Fr2YbAgCl6 [Fm-3m] / r2SCAN+rVV10 / computed minimum vertical gap between the valence and conduction bands 0.17 eV
Mo8O23 [P2/c] / r2SCAN+U / computed minimum vertical gap between the valence and conduction bands 0.74 eV
TbHoCl3 [C2/m] / r2SCAN+rVV10 (remark: 4f levels left out) / computed minimum vertical gap between the valence and conduction bands 0.96 eV
Na$_4$Ag$_3$BaF$_{12}$ [Im$\bar{3}$, No. 204] / HSE06 hybrid DFT / computed minimum vertical gap between the valence and conduction bands 3.97 eV
K3ScCl6 [P21/c] / HSE06 hybrid DFT / computed minimum vertical gap between the valence and conduction bands 5.60 eV / computed E$_g$ (with SOC) 5.59 eV
KNaPdF6 [P312] / r2SCAN meta-GGA / computed minimum vertical gap between the valence and conduction bands 2.86 eV
rhombohedral bismuth triiodide / HSE06 hybrid DFT / computed minimum vertical gap between the valence and conduction bands 3.09 eV / computed E$_g$ (with SOC) 1.80 eV / computed minimum direct band gap with spin-orbit coupling 1.88 eV; vs experiment: smallest direct gap 1.96 eV (single crystal, spectroscopic ellipsometry), band gap 1.78 eV (rhombohedral, indirect)
CsAgF3 [I4/mcm] / HSE06 hybrid DFT / computed minimum vertical gap between the valence and conduction bands 1.99 eV